First-principles data

* YPtSb (F-43m), at 1.5 GPa: DFT (LDA) volume 22.4 Å3/atom [experiment: YPtSb (F-43m) at ambient pressure: volume = 23.05 Å³/atom (diffraction)]
* tetragonal GeSiO₄ (I4̄, tetragonal): DFT-PBEsol (remark: doubtful) mh* (harmonic average over directions) 5.460 m_e
* B1 PbSe, at 6 GPa: DFT-r2SCAN unit-cell edge length a 5.987 Å, mass per unit volume 8.856 g/cm³, average distance from each atom to its closest neighbor 2.994 Å, min. Pb–1NN distance 2.994 Å, longest Pb–X distance (X = first-shell neighbor) 2.994 Å, ΔV/V0 -9.012 % [experiment: PbSe (NaCl type, Fm-3m) at ambient pressure: density = 8.274 g/cm³ (300 K); PbSe (cubic, Fm-3m) at ambient pressure: a = 6.117 Å]
* Ti2NbCN2 (I4mm): PET-OMAD-S (machine-learned potential) c44 132.0 GPa, Poisson's ratio (Hill) 0.245, polycrystalline longitudinal sound velocity 8.754 km s⁻¹, speed of sound (shear waves, polycrystal) 5.086 km s⁻¹, Debye temperature from elastic constants 781.2 K